First-principles data

When Ir1 Pt2 W3 (P4/mmm) is calculated with r²SCAN, the directionally averaged bare plasma frequency is 5.703 eV, the free-carrier plasma energy in the ab plane is 6.418 eV, the intraband plasma energy for polarisation parallel to the c axis is 3.897 eV, the product of resistivity and electron mean free path, averaged over directions is 9.098 10⁻¹⁶ Ω m², the in-plane ρ0 × λ (⊥ c) is 7.386 10⁻¹⁶ Ω m² and the c-axis resistivity scaling figure of merit (ρ0λ) is 16.96 10⁻¹⁶ Ω m².

When Al5 Hf1 (Cmmm) (+2% uniaxial deformation along [001], cell otherwise fixed) is calculated with PBEsol (remark: without LO-TO splitting), the maximum zone-center phonon frequency (no LO-TO splitting) is 308 cm⁻¹.

When ZrSn2S2Se4 (C2/m) is calculated with HSE06+D3(BJ), the effective mass of electrons is 0.77 mₑ.

We ran r²SCAN on S3 Se3 Sn5 Zn1 (R3) (remark: doubtful: the gap is so narrow that the bands may be crossed or inverted) and found that its theoretical energy band gap is 0.14 eV.

When Cd3ZnS2Te2 (P3m1) (at 3 GPa) is calculated with LAK, the theoretical direct band gap is 0.799 eV.

We ran HSE06+BSE on Cl1 F2 K1 (R-3m) and found that its binding energy Eb of the lowest-energy direct exciton is 4.586 eV.

We ran HSE12s on Hf1 Mo1 S3 Te1 (P3m1) and found that its theoretical energy band gap is 0.00 eV.

We ran HSEsol on Al1 Ca1 Si1 Zn2 (Imm2) and found that its atomic volume is 18.1 Å^3/atom.

We ran LDA on TiFeCoSi (F-43m) (+1.5% biaxial strain in the (001) plane, other dimensions held) and found that its D(E) averaged from about 0.2 eV below to about 0.2 eV above EF is 0.640 states/eV per atom and its mean magnitude of the group velocity on the Fermi surface is 1.881 10⁵ m/s.

We ran r²SCAN on Cu1 Ge2 P3 (Imm2) (with the lattice vectors of CuGe2As3) and found that its nearest-neighbor distance averaged over all atoms is 2.381 angstrom and its average distance from the P site to its 4 nearest neighbors is 2.428 angstrom.

We ran PBEsol on Au1 Ga3 Mg2 (Pmm2) and found that its E_f is -0.26 eV per atom.

When CrMoNi8 (P4/m) is calculated with HSE06, the E_f is 0.28 eV per atom.

We ran PBEsol on Au2 Ba1 Ge2 (I4/mmm) and found that its E_f is -0.54 eV per atom.

We ran GAM on fluorite-type nickel disilicide (+2.4% isotropic strain within the (111) plane) and found that its D(E) averaged from about 0.2 eV below to about 0.2 eV above EF is 0.313 states/eV per atom, its mean magnitude of the group velocity on the Fermi surface is 6.561 10⁵ m/s, its directionally averaged bare plasma frequency is 5.596 eV, its free-carrier plasma energy in the ab plane is 5.692 eV, its intraband plasma energy for polarisation parallel to the c axis is 5.397 eV and its product of resistivity and electron mean free path, averaged over directions is 12.21 10⁻¹⁶ Ω m². In experiments on unstrained NiSi2 (Fm-3m), the plasma energy is 4.6 eV (Drude fit to optical constants). In experiments on unstrained NiSi2 (Fm-3m), the plasma energy is 4.6 eV.

When K2PF5 (I4mm) is calculated with LDA, the atomic volume is 14.8 Å^3/atom.

We ran TM on Ba1 I1 N1 Sr1 (P-3m1) and found that its atomic volume is 28.9 Å^3/atom.

We ran PBEsol on Pb4 S5 Zn1 (I-4m2) and found that its directional harmonic mean hole mass ⟨1/mh*⟩⁻¹ is 0.635 mₑ.

We ran r2SCAN+D3(BJ) on Mo2 Re1 S1 Se5 (Cm) (-2.4% biaxial strain in (001), no Poisson relaxation) (remark: without LO-TO splitting) and found that its maximum zone-center phonon frequency (no LO-TO splitting) is 392 cm⁻¹.

We ran HSE06 on In1 N6 Sc5 (P2/m) and found that its effective mass of electrons is 0.32 mₑ.

When Lu4NbV3Si4 (I-42m) is calculated with SevenNet-l3i5 (machine-learned potential), the B0 is 90 GPa.

We ran vdW-DF3-opt1 on Cl4 Ga1 Hg1 (P-1) and found that its atomic volume is 26.0 Å^3/atom.

When Mg2 Pd2 Sn1 (Immm) is calculated with PBEsol, the atomic volume is 18.5 Å^3/atom.

When Cd2 Mg1 Se4 Zn1 (P3m1) is calculated with OFR2 (remark: doubtful: it includes the strain energy of another functional's geometry), the E_f is -0.83 eV per atom.

We ran r²SCAN on Mg1 O2 Pb1 (Pnma) (at 8 GPa) and found that its theoretical energy band gap is 2.07 eV.

We ran PBEsol on AcLu3O4Se2 (Cm) and found that its theoretical energy band gap is 1.83 eV.

We ran r²SCAN on Sc2N (R-3m) and found that its in-plane ρ0 × λ (⊥ c) is 9.642 10⁻¹⁶ Ω m² and its c-axis resistivity scaling figure of merit (ρ0λ) is 40.70 10⁻¹⁶ Ω m².

When Zn2SiO4 (I-42m) is calculated with AM05+U (remark: without LO-TO splitting), the maximum zone-center phonon frequency (no LO-TO splitting) is 892 cm⁻¹.

When Cu4PtAl5 (P4/mmm) is calculated with r²SCAN, the lowest zone-center optical phonon frequency (negative if imaginary) is 65.52 cm⁻¹.

When Al1 N1 Sc2 (P63/mmc) is calculated with PBEsol, the B0 is 112 GPa.

When Pt1 S3 Se1 Sn1 (Cm) is calculated with TM (remark: doubtful: it includes the strain energy of another functional's geometry), the E_f is -0.46 eV per atom.

When Ba2AuP (R-3m) is calculated with RPA@r2SCAN, the E_f is -1.02 eV per atom.

When Hf2 N4 Ru1 Zr1 (P-6m2) is calculated with PET-MAD-S 1.6 (machine-learned potential), the lowest zone-center optical phonon frequency (negative if imaginary) is -327.7 cm⁻¹.